First-principles data

Q: What does PBEsol give for ordered PbS0.25Te0.75 (P4/mmm, #123) (+2% uniaxial strain along [001], other dimensions held)?
A: The strain-induced change in total energy is 4.660 meV atom⁻¹ and the uniaxial tensile stress (negative in compression) is 2.279 GPa.

Q: What does r2SCAN give for FeMn3Nb4 (Pmmm, #47) (-0.8% biaxial strain in the (010) plane)?
A: The calculated bandgap is 0.00 eV.

Q: What does WC give for CaPb2S3 (I4/mmm, #139)?
A: The average electron effective mass is 0.23 m_e.

In the lab, unstrained IrSi (Pnma) shows a volume of 13.99 Å³/atom (diffraction).
Task: estimate the PET-OMat-S (machine-learned potential) result for orthorhombic IrSi (+1% biaxial strain in the (001) plane).
Answer: volume per atom 14.7 Å3/atom

Task: estimate the PBEsol result for LiLuS2 (R-3m).
Answer: directionally averaged hole effective mass (harmonic mean) 0.808 m_e, Hill-averaged shear modulus GH 36.31 GPa, VRH Young's modulus 89.21 GPa, C11 128.9 GPa and C12 31.86 GPa

Task: estimate the PBEsol result for B8MnRe (P2/m, #10) (on the lattice of MnFeB8).
Answer: isotropic aggregate VP 9.983 km s⁻¹, transverse elastic wave velocity in the polycrystal 5.931 km s⁻¹ and Debye temperature from elastic constants 1019 K

Task: estimate the optB88-vdW result for SnZn4Se5 (I-4m2) (remark: doubtful: it includes the strain energy of another functional's geometry).
Answer: formation energy -0.56 eV per atom

Q: What does WC give for Hf2OCl5 (I4/mmm)?
A: The D(E) averaged from about 0.2 eV below to about 0.2 eV above EF is 0.298 states/eV per atom.

Task: estimate the TPSS result for Mo3N4Ti (P2/m, #10) (remark: doubtful: it includes the strain energy of another functional's geometry).
Answer: formation energy -0.75 eV per atom

Task: estimate the mBJ result for KRuS3 (R-3m, #166) (remark: doubtful: the cells may differ in a second way, such as a distortion that only some of them made, so their differences needn't come from the stated change).
Answer: reflectivity at 589 nm 30.42 %, refractive index n (λ = 589 nm) 2.423, Im(ñ) at 589 nm 1.487, refractive index n (λ = 193 nm) 2.009 and Im(ñ) at 193 nm 1.211

Q: What does r2SCAN give for Sc2TaCo (Imm2) (+1% biaxial strain in the (010) plane)?
A: The D(E) averaged from about 0.2 eV below to about 0.2 eV above EF is 0.712 states/eV per atom, the average Fermi velocity is 3.086 10⁵ m/s, the strain-induced change in total energy is 2.592 meV atom⁻¹ and the average in-plane stress (tensile positive) is 2.293 GPa.

Q: What does TPSS give for BiLi (P63/mmc, #194)?
A: The formation energy is -0.22 eV per atom.

Task: estimate the r2SCAN+D3(BJ) result for C8H6O4 (P-1, #2) (at 4 GPa).
Answer: a-axis lattice constant 6.186 Å, lattice constant b 6.720 Å, c lattice constant 7.780 Å, density ρ 1.947 g cm⁻³, average nearest-neighbor distance ⟨dNN⟩ 1.170 Å and shortest center-to-vertex distance in the C coordination polyhedron 1.072 Å

Q: What does BEEF-vdW give for C4Hf2ScTa (P2/m, #10)?
A: The formation energy is -0.86 eV per atom.

Q: What does MS-PBEl give for FeRu3 (Pmm2, #25)?
A: The D(E) averaged from about 0.2 eV below to about 0.2 eV above EF is 0.897 states/eV per atom and the average Fermi velocity is 4.326 10⁵ m/s.

Q: What does PET-OMat-S (machine-learned potential) give for Hf3ScSb2 (P-4m2)?
A: The C11 is 108.8 GPa, the C12 is 73.53 GPa, the C13 is 83.19 GPa, the C33 is 203.7 GPa and the C44 is -9.76 GPa.